Computed values

Formula; Space group; Theory; Average volume per atom [Å3/atom]; measured
La3Ni2N3P2; I4/mmm; r²SCAN+rVV10; 15.3; -
Th2Tl2Au2SeS5; Amm2; PBEsol; 25.1; -
BaAg4Zn; P-6m2; HSE06; 22.9; -
Ru5NiIr5Co; Imm2; r²SCAN; 13.5; -
Au3Cu; Pm-3m; EAM (force field); 15.3; volume = 15.58 Å³/atom (diffraction)
Ni10SiGe; P-1; PBEsol; 10.6; -
Ni12ZnGe3; Im-3m; PBEsol; 10.9; -
La4RuIr; Cmmm; r²SCAN; 32.9; -